Computed values

compound & symmetry & case & theory & remark & cell volume per atom [A^3/atom] & lab value \\
\hline
KAu & Fm3̄m, #225 & - & LDA & - & 32 & - \\
LaAl₂C₂ & P3̄m1, #164 & - & r2SCAN+D3(BJ) & - & 14 & - \\
Ta₂VSi₂ & P4/mbm, #127 & - & LDA & - & 14 & - \\
PbCd3Te4 & Cm & - & PET-OMAD-S (machine-learned potential) & - & 34 & - \\
Hf₂N₂Se & P3̄m1, #164 & - & PBEsol & - & 15 & - \\
TmBi₂O₄Br & P4/mmm, #123 & - & r2SCAN & - & 17 & volume = 16.95 Å³/atom (diffraction) \\
Ru₅Al & P6̄m2, #187 & - & MACE-MPA-0 (machine-learned potential) & - & 14 & - \\
Nb₂Rh₄ZnHg & Cmmm, #65 & - & PET-MAD-S 1.6 (machine-learned potential) & doubtful: it relaxed to a cell whose proportions differ from the given one's by over 8% & 15 & - \\
CuPt-type InAlP₂ & - & -2% biaxial strain in the (0001) plane & SCAN+rVV10 & - & 22 & - \\
TlCl₂Br & Cm, #8 & at 4.5 GPa & HSE06+D3 & - & 25 & - \\
MnPd & P4/mmm, #123 & - & MACE-MPA-0 (machine-learned potential) & doubtful: it relaxed to a cell whose proportions differ from the given one's by over 8% & 15 & volume = 14.84 Å³/atom (diffraction) \\
BaAu₂ & P6/mmm, #191 & - & HSE06 & - & 29 & volume = 27.44 Å³/atom (diffraction) \\
CaAu₂Sn₂ & I4/mmm, #139 & - & PBEsol & - & 24 & - \\
SrSn₄Se₅ & Immm, #71 & - & vdW-DF2 & - & 32 & - \\
CdPbF₆ & R3̄, #148 & +1.5% biaxial strain in the (0001) plane & PET-MAD-S 1.6 (machine-learned potential) & - & 16 & - \\
H & Pa3̄, #205 & at 3 GPa & rVV10 & doubtful: two programs disagree under rVV10 & 7 & - \\
TaCoNiCu & Pmmm, #47 & - & r2SCAN & - & 12 & - \\
CuAgHgGeSe₃Te & P1, #1 & - & HSE06 & - & 26 & - \\
α-Mg₃Sb₂ & - & +0.5% uniaxial strain along [0001] & LDA & - & 25 & unstrained Mg3Sb2 (P-3m1): volume = 26.18 Å³/atom (diffraction) \\
Ti₃Mo & P4/nmm, #129 & - & HSE12+SOC & - & 17 & - \\
HfVInN & P3̄m1, #164 & - & mBEEF & - & 15 & - \\
GdSnO & P4/nmm, #129 & - & HSE06 & - & 21 & - \\
RuIr₂ & P3̄m1, #164 & - & PET-OMat-S (machine-learned potential) & - & 14 & - \\
Sn₂PbTe₃ & P6₃22, #182 & - & PBEsol & - & 32 & - \\
WNi₃ & P6₃/mmc, #194 & - & PBEsol & - & 12 & - \\
SrAgBi & P63mc & - & rev-vdW-DF2 & - & 30 & SrAgBi (P63/mmc): volume = 29.10 Å³/atom (diffraction) \\
chalcopyrite BeSiN₂ & - & at 7.5 GPa & r2SCAN & - & 8 & BeSiN2 (Pna21) at ambient pressure: volume = 8.36 Å³/atom (diffraction) \\
Ga₃Al₂N₄P & Cm, #8 & +1% biaxial strain in the (010) plane & HSE06 & - & 13 & - \\
V₅Mo₂ & I4/mmm, #139 & at 10 GPa & PET-OMAD-S (machine-learned potential) & - & 13 & - \\
Al4NP2Sb & P-4m2 & - & HSE06 & - & 19 & - \\
Sr₄AuGa & P4/mmm, #123 & - & HSE06 & - & 38 & - \\
CaMgO₂ & P4/nmm, #129 & - & HSE06 & - & 13 & - \\